DFT results

Formula  Symmetry  System  Theory  Remark  Result  observed
ZrNiCuSi₂  I4̄m2  uniaxially strained by -1.2% along [100]  DFT-PBEsol  -  volume 13.6 Å³/atom  -
SrRh3Sn2  P6mm  -  DFT (LDA)  doubtful  density of states within about 0.2 eV of the Fermi level 0.445 states/eV per atom  -
CoNi₂Ga  P4/mmm  lattice parameters set to PtNi₂Ga values  mBEEF  -  density of states within about 0.2 eV of the Fermi level 0.541 states/eV per atom; mean Fermi velocity 2.860 10⁵ m/s; spin polarisation near the Fermi level -49.70 %; largest spin moment on one atom 1.778 μB  -
NbSO  Pm  -  r2SCAN+D3(BJ)  doubtful: the cell and its end members may not have kept one structure  energy of mixing from NbO2 and NbS2 in the R3m structure 10.09 meV/atom  -
FeAl  Imma  P = 4 GPa  TPSS  -  computed band gap 0.00 eV  FeAl (Pm-3m) at ambient pressure: band gap 0 eV (metallic, no gap)
MgRuNi₂C  P4/mmm  -  DFT (r2SCAN)  -  density 7.341 g/cm³; mean distance to the nearest neighbour 2.078 Å; lattice constant a 3.807 Å; lattice constant c 3.976 Å; mean distance from the Ru site to its 2 nearest neighbours 1.988 Å  -
Mo₄GaGeC₂  P6̄m2  -  DFT (r2SCAN)  -  volume 13.3 Å³/atom  -
Sc3Cu3SiGe2  P-62m  -  PET-OMat-S (machine-learned potential)  -  elastic constant C44 90.38 GPa; Poisson's ratio (Hill average) 0.234; longitudinal speed of sound in a polycrystal 5.922 km/s; transverse speed of sound in a polycrystal 3.490 km/s; elastic Debye temperature 456.2 K  -